compound; space group; case; functional; remark; result; experiment
Zr₄CoPt; I422; (100) surface plane, film thickness 6.5 Å; hybrid DFT (HSE06); -; work function 2.9 eV; -
MnCo₂Fe₃; P-3m1; -; PET-OMat-S (machine-learned potential); -; formation energy 0.0 eV per atom; -
Sn₂Pb₂GeSTe₄; Imm2; -; hybrid DFT (HSE06); doubtful: it includes the strain energy of another functional's geometry; energy of mixing from Sn2Ge3STe4 and Sn2Pb3STe4 in the Cm structure -10.92 meV/atom; -
ScZnIn₂; Cmcm; (001) surface plane, film thickness 12.4 Å; DFT-PBEsol; -; work function 4.0 eV; -
Y₂Cu₄GaAl₃; C222; silicon-for-aluminum substitution (4-fold site), sublattice concentration 1/9; HSE12s; -; density of states within about 0.4 eV of the Fermi level 0.399 states/eV per atom; -
Cd₃O₂S; Cc; (010) surface plane, film thickness 17.0 Å; DFT (r2SCAN); -; electron affinity 5.4 eV; -
Cd5S2Se3; I-4m2; -; hybrid DFT (HSE06); -; "lattice constant a 4.274 Å; lattice constant c 30.15 Å; density 5.204 g/cm³; mean distance to the nearest neighbour 2.607 Å; shortest distance between two atoms 2.563 Å"; -
M'-LuTaO4; P2/c; -; DFT (r2SCAN); -; "lattice constant a 5.068 Å; lattice constant b 5.423 Å; lattice constant c 5.251 Å; density 9.719 g/cm³; mean distance to the nearest neighbour 1.972 Å; β of the conventional cell 96.13 °"; "a = 5.237, b = 5.424, c = 5.058 Å (M'-type fergusonite, P2/a, ceramic, P2/a setting, powder XRD, on the paper's own axes); LuTaO4 (phase not stated): density = 9.75 g/cm³"